Relaxed structures from a DFT study of F on S's site in ZnS (F-43m)

They can include metastable forms and reference structures, such as a clean host or a free molecule. Learned potentials proposed many of the starting structures, and made any amorphous part.

A periodic cell (FS26Zn27, charge +1), relaxed in r2SCAN:
54
Lattice="-8.0852 0 8.0852 0 8.0852 8.0852 -8.0852 8.0852 0" pbc="T T T"
Zn -8.028 8.045 0.049
Zn -5.437 8.043 2.64
Zn -5.391 2.702 2.692
Zn -0.26 2.974 2.956
S -4.042 4.046 4.041
S -6.764 6.743 4.025
S -9.442 9.413 4.054
Zn -2.695 2.71 5.392
Zn -5.382 5.431 5.359
Zn -8.069 8.086 5.412
Zn -5.379 10.754 5.394
S -6.76 4.062 6.716
S -9.434 6.733 6.731
S -4.04 6.743 6.738
S -12.114 9.409 6.727
S -6.737 9.433 6.741
S -9.43 12.133 6.74
Zn -5.138 2.953 7.834
Zn -8.075 5.431 8.091
Zn -2.664 5.433 8.081
Zn -10.753 8.085 8.097
Zn -5.385 8.098 8.083
Zn -8.082 10.788 8.085
Zn -2.697 10.754 8.074
Zn -5.378 13.439 8.075
S -9.453 4.065 9.407
S -12.141 6.74 9.399
S -6.735 6.752 9.432
F -14.799 8.967 9.415
S -9.426 9.433 9.431
S -4.042 9.435 9.434
S -6.736 12.119 9.433
S -12.104 12.145 9.458
S -9.411 14.829 9.462
Zn -10.811 5.432 10.784
Zn -5.396 5.431 10.771
Zn -8.086 8.097 10.782
Zn -2.716 8.086 10.765
Zn -10.773 10.754 10.789
Zn -8.092 13.444 10.789
S -9.43 6.742 12.128
S -12.174 9.406 12.079
S -6.734 9.433 12.124
S -9.439 12.102 12.136
S -12.119 14.817 12.132
S -14.796 12.149 12.15
Zn -5.401 8.084 13.449
Zn -8.088 5.433 13.507
Zn -10.779 8.096 13.474
Zn -8.094 10.755 13.469
Zn -10.777 13.467 13.473
S -12.114 12.101 14.813
S -14.787 14.825 14.84
S -9.382 9.405 14.87

A periodic cell (FS26Zn27, charge -1), relaxed in r2SCAN with forces of up to 0.15 eV/Å left:
54
Lattice="-8.0852 0 8.0852 0 8.0852 8.0852 -8.0852 8.0852 0" pbc="T T T"
Zn -5.384 2.721 2.7
Zn -8.094 5.408 2.706
Zn -5.354 7.948 2.721
Zn -10.72 8.173 2.725
S -9.31 9.565 3.921
S -4.028 4.043 4.058
S -6.751 6.715 4.092
Zn -8.115 8.173 5.332
Zn -8.069 2.741 5.422
Zn -10.776 5.444 5.39
Zn -5.389 5.377 5.421
Zn -13.445 8.169 5.449
Zn -10.783 10.722 5.396
S -9.451 6.83 6.717
S -4.037 6.76 6.736
S -6.73 9.464 6.727
S -9.443 12.131 6.727
S -6.747 4.078 6.763
S -12.253 9.558 6.865
Zn -8.118 5.451 8.049
Zn -8.112 16.039 8.049
Zn -10.744 2.739 8.098
Zn -13.46 5.408 8.072
Zn -2.722 5.379 8.087
Zn -5.39 8.119 8.086
Zn -10.837 8.17 8.056
Zn -8.088 10.808 8.081
Zn -13.944 10.779 8.557
S -9.406 4.078 9.422
S -12.069 6.705 9.417
S -6.736 6.768 9.434
F -14.777 8.296 9.392
S -9.441 9.463 9.437
S -4.028 9.462 9.429
S -12.152 12.166 9.443
S -6.734 12.15 9.433
S -9.476 14.803 9.448
Zn -7.624 2.709 10.321
Zn -10.747 5.373 10.783
Zn -8.083 8.119 10.778
Zn -10.813 10.827 10.761
Zn -13.436 13.542 10.815
S -9.434 6.759 12.13
S -12.164 9.425 12.087
S -6.74 9.46 12.139
S -9.448 12.131 12.143
S -14.808 12.169 12.104
S -12.102 14.916 12.151
Zn -8.086 5.376 13.443
Zn -13.489 10.826 13.44
Zn -10.781 8.116 13.471
S -12.106 12.13 14.805
S -14.805 14.793 14.77
S -9.396 9.423 14.856

A periodic cell (FS26Zn27, atomic moments summing to 0.5 μB), relaxed in r2SCAN with forces of up to 0.16 eV/Å left:
54
Lattice="-8.0852 0 8.0852 0 8.0852 8.0852 -8.0852 8.0852 0" pbc="T T T"
Zn -2.682 0.029 2.705
Zn -5.388 2.706 2.695
Zn -8.087 5.394 2.697
Zn -5.403 8.073 2.674
S -4.039 4.045 4.043
S -6.745 6.75 4.035
S -9.385 9.478 3.997
Zn -5.378 0.029 5.4
Zn -8.08 2.705 5.391
Zn -10.779 5.407 5.388
Zn -5.389 5.402 5.385
Zn -8.094 8.114 5.377
Zn -10.779 10.775 5.389
S -6.742 4.048 6.739
S -4.038 6.744 6.735
S -9.432 6.756 6.734
S -6.737 9.437 6.734
S -9.431 12.13 6.737
S -12.17 9.479 6.782
Zn -10.775 2.704 8.087
Zn -13.47 5.392 8.078
Zn -8.087 5.408 8.082
Zn -2.688 5.404 8.086
Zn -16.138 8.08 8.111
Zn -10.79 8.114 8.073
Zn -5.388 8.1 8.082
Zn -8.085 10.792 8.083
Zn -5.48 2.696 8.174
S -9.427 4.046 9.427
S -12.13 6.746 9.42
S -6.735 6.749 9.432
F -14.81 8.977 9.439
S -9.433 9.437 9.43
S -4.038 9.436 9.435
S -12.128 12.133 9.435
S -6.735 12.132 9.433
S -9.421 14.837 9.442
Zn -16.076 10.778 10.687
Zn -10.781 5.402 10.778
Zn -5.387 5.408 10.781
Zn -8.086 8.099 10.78
Zn -10.783 10.792 10.774
S -9.432 6.744 12.13
S -12.148 9.432 12.104
S -6.733 9.435 12.129
S -14.816 12.133 12.124
S -9.434 12.125 12.131
S -12.123 14.841 12.129
Zn -8.083 5.403 13.479
Zn -10.777 8.099 13.476
Zn -13.478 10.791 13.47
S -9.403 9.431 14.848
S -12.12 12.124 14.816
S -14.809 14.835 14.829

A periodic cell (FS26Zn27, charge +1), relaxed in r2SCAN with forces of up to 0.13 eV/Å left:
54
Lattice="-8.0852 0 8.0852 0 8.0852 8.0852 -8.0852 8.0852 0" pbc="T T T"
Zn -2.724 5.418 2.699
Zn -0.294 2.992 2.985
S -4.044 4.037 4.041
S -6.736 6.755 4.003
S -9.451 9.412 4.06
Zn -2.723 2.703 5.416
Zn -5.389 5.39 5.388
Zn -0.008 5.42 5.418
Zn -8.059 8.085 5.397
Zn -5.385 10.755 5.398
S -9.408 6.715 6.714
S -4.041 6.732 6.735
S -12.12 9.38 6.728
S -6.733 9.426 6.739
S -9.433 12.123 6.739
S -6.737 3.999 6.757
Zn -13.428 10.741 8.032
Zn -8.059 5.402 8.076
Zn -2.693 5.394 8.085
Zn -16.107 8.056 8.054
Zn -10.735 8.071 8.066
Zn -5.388 8.083 8.082
Zn -8.084 10.78 8.082
Zn -2.704 10.752 8.074
Zn -5.375 13.429 8.065
F -14.574 9.146 9.155
S -9.457 4.059 9.404
S -12.122 6.725 9.381
S -6.735 6.734 9.429
S -9.423 9.419 9.422
S -4.043 9.426 9.428
S -12.15 12.082 9.429
S -6.729 12.114 9.422
S -9.389 14.844 9.426
Zn -13.428 8.034 10.742
Zn -2.702 8.083 10.75
Zn -5.385 5.401 10.752
Zn -8.082 8.087 10.775
Zn -10.763 10.771 10.768
Zn -5.39 10.78 10.775
Zn -8.077 13.459 10.767
S -9.431 6.733 12.124
S -12.15 9.425 12.088
S -6.727 9.419 12.117
S -14.8 12.144 12.15
S -9.422 12.111 12.114
S -12.104 14.798 12.1
Zn -5.374 8.067 13.426
Zn -10.776 8.083 13.474
Zn -8.078 10.77 13.455
Zn -10.766 13.465 13.458
S -9.39 9.423 14.846
S -12.105 12.099 14.8
S -14.773 14.809 14.816

A periodic cell (FS26Zn27, atomic moments summing to 0.5 μB), relaxed in r2SCAN with forces of up to 0.19 eV/Å left:
54
Lattice="-8.0852 0 8.0852 0 8.0852 8.0852 -8.0852 8.0852 0" pbc="T T T"
Zn -8.074 8.095 0.036
Zn -5.444 8.069 2.68
S -4.044 4.033 4.022
S -6.757 6.723 4.035
S -9.42 9.42 4.002
Zn -5.386 0.014 5.393
Zn -8.086 2.701 5.388
Zn -2.689 2.688 5.371
Zn -5.39 5.389 5.38
Zn -8.104 8.085 5.383
Zn -5.413 10.776 5.377
S -6.74 4.035 6.722
S -9.447 6.731 6.734
S -4.047 6.742 6.725
S -6.75 9.416 6.734
S -12.153 9.46 6.737
S -9.431 12.118 6.729
Zn -8.079 5.391 8.067
Zn -2.705 5.388 8.073
Zn -10.806 8.11 8.053
Zn -5.404 8.081 8.083
Zn -8.099 10.777 8.083
Zn -2.713 10.783 8.08
Zn -5.403 13.475 8.083
Zn -13.614 10.686 8.17
S -9.419 4.009 9.419
S -6.751 6.728 9.432
S -12.158 6.759 9.42
S -9.454 9.42 9.424
S -4.055 9.42 9.425
S -12.152 12.112 9.402
S -6.75 12.119 9.428
S -9.434 14.815 9.428
F -15.089 9.048 9.72
Zn -16.127 10.713 10.704
Zn -10.786 5.391 10.761
Zn -5.386 5.389 10.761
Zn -8.094 8.095 10.77
Zn -2.711 8.081 10.772
Zn -10.808 10.797 10.753
Zn -5.401 10.779 10.773
Zn -8.106 13.465 10.781
S -9.441 6.73 12.114
S -12.169 9.422 12.085
S -6.744 9.422 12.124
S -14.832 12.095 12.085
S -9.454 12.108 12.124
S -12.137 14.812 12.126
Zn -8.087 5.387 13.461
Zn -10.787 8.095 13.462
Zn -10.791 13.476 13.472
S -9.42 9.425 14.844
S -12.15 12.113 14.812
S -14.831 14.832 14.835

A periodic cell (FS26Zn27, charge -1), relaxed in r2SCAN with forces of up to 0.22 eV/Å left:
54
Lattice="-8.0852 0 8.0852 0 8.0852 8.0852 -8.0852 8.0852 0" pbc="T T T"
Zn -2.614 0.099 2.713
Zn -5.361 2.742 2.703
Zn -8.069 5.408 2.707
Zn -5.333 7.968 2.7
S -9.291 9.576 3.914
S -4.01 4.06 4.065
S -6.731 6.736 4.083
Zn -8.081 8.2 5.332
Zn -5.337 0.109 5.447
Zn -8.044 2.74 5.429
Zn -5.373 5.391 5.433
Zn -10.756 5.462 5.374
Zn -10.768 10.731 5.399
S -9.424 6.842 6.693
S -4.022 6.779 6.743
S -6.712 9.483 6.734
S -9.431 12.15 6.734
S -6.729 4.079 6.767
S -12.214 9.56 6.84
Zn -8.1 5.472 8.035
Zn -10.813 8.197 8.029
Zn -10.729 2.755 8.096
Zn -13.417 5.422 8.067
Zn -2.721 5.384 8.093
Zn -5.378 8.137 8.091
Zn -8.08 10.831 8.086
Zn -8.075 16.022 8.057
Zn -5.976 2.726 8.684
F -14.697 8.332 9.32
S -9.426 4.129 9.415
S -12.04 6.732 9.412
S -6.722 6.783 9.433
S -9.424 9.47 9.438
S -4.01 9.474 9.429
S -12.148 12.162 9.447
S -6.707 12.162 9.425
S -9.448 14.804 9.454
Zn -7.691 2.756 10.395
Zn -10.742 5.409 10.801
Zn -8.072 8.133 10.781
Zn -10.798 10.832 10.759
Zn -13.417 13.561 10.816
S -9.425 6.786 12.144
S -12.158 9.444 12.081
S -6.718 9.473 12.13
S -9.418 12.134 12.144
S -14.795 12.216 12.134
S -12.079 14.935 12.144
Zn -13.48 10.847 13.433
Zn -8.081 5.408 13.466
Zn -10.774 8.151 13.478
S -12.084 12.141 14.791
S -14.771 14.801 14.774
S -9.364 9.429 14.876

A periodic cell (FS63Zn64, charge +1), relaxed in r2SCAN:
128
Lattice="-10.7802 0 10.7802 0 10.7802 10.7802 -10.7802 10.7802 0" pbc="T T T"
Zn -10.721 10.737 0.052
Zn -8.138 10.737 2.636
Zn -5.397 2.7 2.698
Zn -8.084 5.389 2.696
Zn -2.728 5.428 2.7
Zn -5.402 8.097 2.695
Zn -0.247 2.942 2.943
S -4.041 4.045 4.044
S -6.741 6.744 4.04
S -9.456 9.441 4.026
S -12.139 12.106 4.055
Zn -8.082 2.7 5.383
Zn -2.716 2.704 5.412
Zn -5.391 5.403 5.39
Zn -0.005 5.428 5.424
Zn -8.087 8.099 5.378
Zn -2.702 8.101 5.397
Zn -10.767 10.775 5.417
Zn -8.081 13.451 5.402
S -6.737 4.045 6.74
S -9.439 6.746 6.725
S -4.042 6.74 6.738
S -12.13 9.432 6.737
S -6.742 9.437 6.729
S -14.822 12.124 6.737
S -9.434 12.127 6.746
S -12.128 14.826 6.737
Zn -5.368 2.704 8.064
Zn -8.081 5.426 8.055
Zn -2.694 5.403 8.087
Zn -10.778 8.091 8.085
Zn -5.383 8.1 8.079
Zn 0.001 8.097 8.097
Zn -13.472 10.782 8.087
Zn -8.08 10.777 8.09
Zn -10.783 13.48 8.092
Zn -5.39 13.469 8.085
Zn -8.084 16.158 8.085
S -9.454 4.056 9.427
S -12.129 6.738 9.43
S -6.734 6.741 9.43
S -14.822 9.43 9.429
S -9.435 9.434 9.432
S -4.032 9.437 9.438
S -17.504 12.103 9.42
S -12.131 12.128 9.43
S -6.739 12.127 9.434
S -14.825 14.825 9.434
S -9.433 14.82 9.433
S -12.124 17.524 9.437
Zn -7.844 2.928 10.54
Zn -10.773 5.439 10.787
Zn -5.36 5.426 10.776
Zn -13.475 8.091 10.782
Zn -8.077 8.102 10.772
Zn -2.682 8.099 10.783
Zn -16.141 10.773 10.791
Zn -10.78 10.786 10.78
Zn -5.395 10.778 10.775
Zn -13.468 13.48 10.777
Zn -8.087 13.475 10.782
Zn -2.707 13.451 10.776
Zn -10.781 16.169 10.779
Zn -5.389 16.158 10.78
Zn -8.074 18.832 10.769
S -12.136 4.059 12.106
S -14.835 6.746 12.121
S -9.433 6.76 12.129
S -17.53 9.437 12.102
S -12.128 9.434 12.125
S -6.737 9.434 12.131
F -20.197 11.668 12.114
S -14.815 12.127 12.126
S -9.432 12.127 12.128
S -4.049 12.127 12.13
S -17.512 14.836 12.15
S -12.127 14.82 12.127
S -6.737 14.82 12.129
S -14.81 17.526 12.134
S -9.432 17.513 12.128
S -12.11 20.222 12.152
Zn -8.091 5.439 13.468
Zn -10.789 8.103 13.484
Zn -5.39 8.091 13.473
Zn -13.47 10.778 13.48
Zn -8.085 10.786 13.475
Zn -2.722 10.775 13.463
Zn -16.158 13.452 13.48
Zn -10.779 13.475 13.474
Zn -13.475 16.159 13.475
Zn -10.79 18.834 13.486
S -12.131 6.74 14.827
S -14.832 9.437 14.819
S -9.43 9.434 14.824
S -17.584 12.117 14.757
S -12.126 12.127 14.822
S -6.734 12.128 14.827
S -20.191 14.84 14.832
S -14.83 14.809 14.821
S -9.431 14.82 14.823
S -17.515 17.518 14.825
S -12.136 17.502 14.832
S -14.821 20.211 14.826
Zn -16.193 10.791 16.148
Zn -8.086 8.091 16.17
Zn -10.785 10.778 16.166
Zn -5.392 10.782 16.167
Zn -13.475 13.469 16.171
Zn -16.17 16.164 16.17
Zn -10.78 16.159 16.17
Zn -13.477 18.861 16.173
S -12.123 9.437 17.528
S -14.822 12.119 17.518
S -9.431 12.127 17.511
S -17.519 14.809 17.51
S -12.124 14.809 17.526
S -20.205 17.526 17.531
S -14.822 17.506 17.517
S -17.513 20.21 17.518
Zn -8.096 10.772 18.836
Zn -13.453 10.791 18.888
Zn -10.784 13.452 18.853
Zn -13.475 16.164 18.865
Zn -16.167 18.86 18.863
S -14.814 14.809 20.215
S -17.507 17.5 20.203
S -20.186 20.217 20.226
S -12.06 12.117 20.28

A periodic cell (FS63Zn64, charge -1), relaxed in r2SCAN:
128
Lattice="-10.7802 0 10.7802 0 10.7802 10.7802 -10.7802 10.7802 0" pbc="T T T"
Zn -5.384 2.697 2.694
Zn -8.082 5.391 2.697
Zn -5.358 8.053 2.696
Zn -8.055 10.613 2.717
Zn -13.416 10.843 2.716
S -11.98 12.219 3.894
S -4.03 4.033 4.039
S -6.727 6.721 4.053
S -9.45 9.383 4.092
Zn -10.802 10.843 5.33
Zn -13.397 13.442 5.312
Zn -8.087 2.697 5.396
Zn -10.787 5.387 5.399
Zn -5.383 5.361 5.399
Zn -13.474 8.106 5.389
Zn -8.084 8.059 5.415
Zn -16.151 10.805 5.408
S -9.443 6.732 6.75
S -4.042 6.733 6.738
S -6.736 9.438 6.733
S -12.13 9.477 6.711
S -9.431 12.136 6.726
S -14.823 12.176 6.739
S -12.124 14.814 6.725
S -6.743 4.032 6.752
Zn -10.758 2.719 8.115
Zn -13.477 5.401 8.082
Zn -8.095 5.379 8.104
Zn -16.171 8.104 8.085
Zn -10.795 8.119 8.059
Zn -5.388 8.091 8.083
Zn -0.001 8.054 8.053
Zn -18.844 10.839 8.143
Zn -13.494 10.805 8.066
Zn -8.092 10.791 8.076
Zn -10.78 13.477 8.078
Zn -13.485 16.142 8.078
Zn -16.253 13.438 8.168
S -9.444 4.072 9.442
S -6.735 6.748 9.43
S -12.153 6.786 9.406
S -9.434 9.44 9.428
S -4.038 9.439 9.432
S -14.847 9.476 9.428
S -12.13 12.132 9.431
S -6.738 12.129 9.432
S -14.837 14.812 9.438
S -9.429 14.823 9.43
S -12.138 17.503 9.422
S -17.667 12.213 9.582
Zn -10.812 5.419 10.748
Zn -13.443 2.718 10.802
Zn -5.41 5.38 10.79
Zn -13.5 8.119 10.764
Zn -8.089 8.086 10.783
Zn -2.72 8.061 10.78
Zn -16.229 10.839 10.758
Zn -10.784 10.786 10.776
Zn -5.382 10.791 10.786
Zn -13.482 13.477 10.781
Zn -8.085 13.479 10.779
Zn -10.782 16.171 10.777
Zn -10.802 21.395 10.75
Zn -19.349 13.473 11.264
S -12.12 4.074 12.116
S -14.807 6.728 12.114
S -9.433 6.744 12.128
S -17.459 9.374 12.11
S -12.132 9.44 12.126
S -6.733 9.44 12.129
F -20.179 10.941 12.096
S -14.834 12.135 12.129
S -9.432 12.129 12.127
S -4.031 12.136 12.126
S -12.13 14.824 12.13
S -6.734 14.823 12.125
S -17.528 14.853 12.139
S -14.835 17.512 12.138
S -9.431 17.512 12.127
S -12.175 20.164 12.145
Zn -10.306 2.701 13
Zn -13.457 5.379 13.466
Zn -10.777 8.087 13.472
Zn -13.484 10.79 13.468
Zn -8.082 10.786 13.478
Zn -16.201 13.499 13.452
Zn -10.781 13.479 13.475
Zn -18.833 16.2 13.507
Zn -13.485 16.168 13.481
Zn -16.144 18.9 13.489
Zn -10.784 18.858 13.479
S -12.13 6.747 14.825
S -14.826 9.438 14.824
S -9.43 9.44 14.827
S -17.57 12.109 14.769
S -12.127 12.128 14.822
S -6.735 12.132 14.825
S -14.832 14.815 14.828
S -9.435 14.823 14.825
S -20.201 14.856 14.814
S -12.138 17.508 14.833
S -17.491 17.567 14.848
S -14.796 20.257 14.825
Zn -16.193 10.8 16.147
Zn -18.888 13.498 16.137
Zn -10.771 5.38 16.151
Zn -13.477 8.091 16.172
Zn -10.774 10.79 16.178
Zn -13.476 13.479 16.171
Zn -16.168 16.182 16.172
Zn -18.849 18.899 16.194
S -12.129 9.438 17.522
S -14.822 12.122 17.517
S -9.434 12.135 17.529
S -17.51 14.813 17.506
S -12.134 14.814 17.527
S -20.199 17.509 17.502
S -14.822 17.534 17.517
S -17.513 20.256 17.542
Zn -13.453 10.801 18.887
Zn -16.169 13.478 18.863
Zn -18.857 16.165 18.854
S -14.811 14.812 20.206
S -17.506 17.506 20.201
S -20.195 20.155 20.155
S -12.074 12.109 20.264
Zn -16.159 16.165 21.551
Zn -18.859 18.86 21.554

A periodic cell (FS63Zn64, atomic moments summing to 0.5 μB), relaxed in r2SCAN:
128
Lattice="-10.7802 0 10.7802 0 10.7802 10.7802 -10.7802 10.7802 0" pbc="T T T"
Zn -5.388 2.699 2.694
Zn -8.083 5.39 2.697
Zn -8.091 10.678 2.689
Zn -13.444 10.818 2.708
S -12.024 12.194 3.938
S -4.035 4.043 4.038
S -6.734 6.735 4.046
S -9.452 9.41 4.051
Zn -13.429 13.471 5.344
Zn -5.38 0.021 5.4
Zn -8.086 2.699 5.392
Zn -10.781 5.387 5.398
Zn -5.386 5.386 5.393
Zn -13.476 8.098 5.39
Zn -8.086 8.081 5.396
Zn -10.794 10.819 5.358
S -6.741 4.043 6.745
S -9.438 6.739 6.744
S -4.041 6.739 6.739
S -6.738 9.436 6.734
S -12.131 9.465 6.718
S -9.433 12.13 6.733
S -14.822 12.168 6.737
S -12.123 14.823 6.731
Zn -10.778 2.694 8.093
Zn -13.478 5.398 8.082
Zn -8.088 5.392 8.093
Zn -2.697 5.386 8.082
Zn -16.17 8.097 8.084
Zn -10.789 8.113 8.068
Zn -5.388 8.093 8.085
Zn -18.852 10.817 8.116
Zn -13.486 10.801 8.074
Zn -8.087 10.787 8.082
Zn -16.215 13.47 8.13
Zn -10.779 13.479 8.083
S -9.461 4.061 9.436
S -6.737 6.744 9.433
S -12.146 6.773 9.413
S -9.433 9.438 9.429
S -4.036 9.437 9.435
S -14.842 9.465 9.429
S -12.129 12.132 9.431
S -6.736 12.128 9.432
S -14.829 14.823 9.437
S -9.431 14.823 9.431
S -12.13 17.516 9.431
S -17.621 12.194 9.536
Zn -13.467 2.694 10.782
Zn -16.162 5.387 10.778
Zn -10.803 5.432 10.757
Zn -5.399 5.391 10.782
Zn -13.492 8.113 10.771
Zn -8.087 8.094 10.781
Zn -2.703 8.079 10.783
Zn -16.202 10.818 10.767
Zn -10.782 10.786 10.778
Zn -5.387 10.787 10.782
Zn -13.477 13.479 10.781
Zn -8.085 13.478 10.78
Zn -10.782 16.17 10.779
Zn -8.076 18.84 10.77
Zn -10.77 21.454 10.789
Zn -8.296 2.737 10.987
S -12.124 4.061 12.1
S -14.816 6.739 12.122
S -9.433 6.746 12.127
S -17.509 9.409 12.108
S -12.131 9.438 12.127
S -6.734 9.438 12.128
F -20.209 11.458 12.123
S -14.827 12.13 12.127
S -9.432 12.129 12.127
S -4.037 12.13 12.129
S -12.129 14.823 12.129
S -6.735 14.824 12.127
S -14.83 17.517 12.134
S -9.432 17.51 12.128
S -12.136 20.189 12.147
S -17.522 14.84 12.154
Zn -10.572 2.74 13.264
Zn -13.467 5.392 13.472
Zn -8.064 5.429 13.496
Zn -16.164 8.08 13.474
Zn -10.779 8.094 13.473
Zn -5.375 8.112 13.482
Zn -13.477 10.786 13.473
Zn -8.083 10.787 13.477
Zn -16.179 13.476 13.472
Zn -10.78 13.478 13.475
Zn -13.483 16.166 13.477
Zn -10.79 18.84 13.483
S -12.128 6.744 14.823
S -14.827 9.436 14.822
S -9.432 9.438 14.826
S -17.564 12.108 14.776
S -12.128 12.128 14.823
S -6.736 12.132 14.824
S -20.186 14.841 14.819
S -14.831 14.815 14.826
S -9.433 14.823 14.825
S -12.139 17.503 14.835
S -17.5 17.552 14.84
S -14.804 20.244 14.825
Zn -10.778 5.391 16.161
Zn -13.476 8.093 16.172
Zn -8.077 8.112 16.184
Zn -16.187 10.791 16.154
Zn -10.778 10.787 16.173
Zn -18.869 13.476 16.162
Zn -13.477 13.475 16.172
Zn -16.169 16.177 16.171
S -12.125 9.437 17.524
S -14.822 12.119 17.518
S -9.431 12.13 17.523
S -17.514 14.815 17.509
S -12.131 14.815 17.526
S -20.206 17.518 17.51
S -14.823 17.527 17.517
S -17.515 20.244 17.536
Zn -10.778 8.078 18.857
Zn -13.457 10.794 18.884
Zn -16.168 13.475 18.863
Zn -18.864 16.166 18.857
S -14.814 14.815 20.209
S -17.505 17.503 20.201
S -20.193 20.188 20.202
S -12.077 12.105 20.263

A periodic cell (FS26Zn27, charge -1), relaxed in r2SCAN with forces of up to 0.25 eV/Å left:
54
Lattice="-8.0852 0 8.0852 0 8.0852 8.0852 -8.0852 8.0852 0" pbc="T T T"
Zn -2.681 5.346 2.687
Zn -5.188 8.034 2.875
S -4.072 4.024 4.043
S -6.736 6.749 4.027
S -9.444 9.422 3.953
Zn -8.129 8.11 5.346
Zn -5.422 5.368 5.415
Zn -10.805 10.73 5.381
Zn -2.631 8.023 5.486
S -9.478 6.742 6.701
S -6.781 9.431 6.715
S -9.466 12.105 6.711
S -6.782 4.019 6.752
S -4.079 6.711 6.759
S -12.233 9.418 6.759
Zn -8.147 5.383 8.063
Zn -10.824 8.098 8.064
Zn -5.441 8.096 8.077
Zn -8.124 10.795 8.075
Zn -10.798 13.462 8.105
Zn -13.754 10.556 8.218
Zn -7.971 0.553 8.38
S -9.447 4.008 9.416
S -12.142 6.721 9.441
S -6.78 6.72 9.417
S -9.474 9.429 9.424
S -4.085 9.442 9.403
S -12.182 12.07 9.378
S -6.774 12.145 9.417
S -9.44 14.88 9.36
F -13.916 9.701 10.146
Zn -16.042 10.366 10.322
Zn -2.741 8.054 10.732
Zn -8.131 13.557 10.714
Zn -8.127 8.087 10.771
Zn -10.837 10.788 10.781
Zn -5.428 10.796 10.757
Zn -13.525 13.388 10.753
S -14.926 12.009 12.008
S -9.443 6.705 12.129
S -6.785 9.443 12.109
S -9.457 12.176 12.074
S -12.207 14.803 12.087
S -12.005 9.426 12.284
Zn -13.538 10.801 13.41
Zn -8.147 10.824 13.443
Zn -16.135 13.441 13.446
Zn -10.838 13.485 13.432
Zn -5.477 8.052 13.472
S -9.477 9.487 14.797
S -12.224 12.173 14.795
S -14.956 14.914 14.873
Zn -10.839 10.837 16.116
Zn -13.572 13.561 16.134

A periodic cell (FS26Zn27, charge +1), relaxed in HSE06:
54
Lattice="-8.0852 0 8.0852 0 8.0852 8.0852 -8.0852 8.0852 0" pbc="T T T"
Zn -8.021 8.066 0.057
Zn -5.445 8.066 2.633
Zn -5.39 2.707 2.693
Zn -0.241 2.95 2.937
S -4.039 4.05 4.045
S -6.759 6.748 4.015
S -9.433 9.409 4.049
Zn -2.695 2.703 5.391
Zn -5.392 5.431 5.362
Zn -8.064 8.083 5.41
Zn -5.379 10.749 5.393
S -6.762 4.054 6.726
S -9.434 6.735 6.729
S -4.037 6.74 6.736
S -12.12 9.407 6.733
S -6.74 9.434 6.744
S -9.432 12.135 6.736
Zn -5.157 2.934 7.853
Zn -8.074 5.435 8.09
Zn -2.665 5.431 8.089
Zn -10.756 8.081 8.1
Zn -5.385 8.098 8.079
Zn -2.698 10.749 8.075
Zn -8.083 10.793 8.087
Zn -5.374 13.442 8.07
S -9.443 4.056 9.403
S -12.148 6.745 9.408
S -6.734 6.754 9.433
F -14.805 8.989 9.419
S -9.426 9.431 9.429
S -4.046 9.432 9.437
S -6.733 12.128 9.432
S -12.115 12.139 9.458
S -9.404 14.834 9.457
Zn -10.806 5.43 10.777
Zn -5.396 5.433 10.772
Zn -8.087 8.097 10.783
Zn -2.714 8.085 10.762
Zn -10.774 10.752 10.787
Zn -8.095 13.442 10.791
S -9.433 6.742 12.13
S -12.174 9.406 12.076
S -6.73 9.431 12.123
S -14.793 12.14 12.142
S -9.441 12.096 12.139
S -12.118 14.82 12.131
Zn -8.081 5.431 13.503
Zn -10.778 8.105 13.476
Zn -5.404 8.081 13.452
Zn -8.091 10.751 13.469
Zn -10.779 13.466 13.473
S -12.113 12.094 14.81
S -14.795 14.83 14.846
S -9.377 9.406 14.873

A periodic cell (FS26Zn27, net moment 1 μB), relaxed in HSE06:
54
Lattice="-8.0852 0 8.0852 0 8.0852 8.0852 -8.0852 8.0852 0" pbc="T T T"
Zn -2.664 0.056 2.705
Zn -5.383 2.711 2.697
Zn -5.404 7.992 2.68
S -9.345 9.515 3.958
S -4.031 4.043 4.05
S -6.757 6.722 4.057
Zn -5.377 0.055 5.417
Zn -8.084 2.706 5.407
Zn -10.778 5.422 5.389
Zn -5.379 5.391 5.401
Zn -8.093 8.14 5.36
Zn -10.776 10.76 5.39
S -6.758 4.067 6.745
S -4.039 6.75 6.738
S -9.448 6.801 6.719
S -6.731 9.452 6.731
S -9.435 12.131 6.73
S -12.209 9.516 6.82
Zn -10.76 2.707 8.082
Zn -8.103 5.445 8.062
Zn -2.702 5.393 8.079
Zn -10.807 8.141 8.072
Zn -5.388 8.11 8.085
Zn -8.086 10.796 8.08
Zn -8.069 16.08 8.1
Zn -5.572 2.731 8.268
S -9.421 4.068 9.408
S -12.111 6.723 9.41
S -6.735 6.761 9.431
F -14.817 8.766 9.435
S -9.436 9.451 9.435
S -4.032 9.453 9.428
S -6.734 12.131 9.432
S -12.134 12.153 9.455
S -9.442 14.809 9.456
Zn -7.899 2.735 10.595
Zn -10.767 5.393 10.786
Zn -5.368 5.447 10.799
Zn -8.081 8.11 10.778
Zn -10.797 10.79 10.778
Zn -8.095 13.457 10.793
S -9.429 6.751 12.126
S -12.168 9.407 12.085
S -6.738 9.453 12.134
S -9.448 12.114 12.143
S -14.797 12.155 12.119
S -12.107 14.885 12.145
Zn -8.088 5.394 13.464
Zn -10.778 8.105 13.473
Zn -13.473 10.791 13.455
S -12.11 12.116 14.805
S -14.798 14.81 14.81
S -9.388 9.406 14.865
Zn -13.46 13.459 16.157
